First-principles data

compound  space group  method  remark  result
MgFeCrO4  Imma  r²SCAN+U  -  maximum on-site magnetic moment 4.01 μB; magnetic polarization J 0.31 T; energy of the lowest non-ferromagnetic order relative to the ferromagnetic state -38 meV per magnetic atom
orthorhombic Al2CaS4  Fddd  a hybrid's calculation of manganese's light (HSE06 ΔSCF on r²SCAN+U's structure, scaled to measurement)  -  Mn²⁺ photoluminescence (PL) energy 2.152 eV
cubic ZrHfSrBaO6  F-43m  HSE06  -  calculated smallest direct gap 5.00 eV; calculated band gap with SOC 4.95 eV
CrB-type NbB  -  r2SCAN  -  Wulff shape elongation 1.02; flatness of the equilibrium crystal shape 1.057; surface area fraction of the dominant form on the equilibrium crystal shape 39 %; Wulff-averaged surface energy 3.31 J m-2; formation energy of a 5-nanometer particle -0.552 eV per atom; sphericity (Wulff construction) 0.95
tetragonal WZr2Si2  P4/mbm  r2SCAN  -  enthalpy of formation -0.77 eV per atom
cubic Cu(1 1 1) slab  Fm-3m  RPA, on RPBE's structures  relaxed again to a volume 10% larger than its try's  ΔE_ads of OH at the RPA level -0.08 eV
cubic Th4GeAs3(1 0 0) slab  Pm-3m  RPBE  -  RPBE-calculated nitrogen adsorption energy ΔE_N* -0.82 eV
rhombohedral TiCrN2  R-3m  r²SCAN+rVV10  -  average volume per atom 9.1 Å^3/atom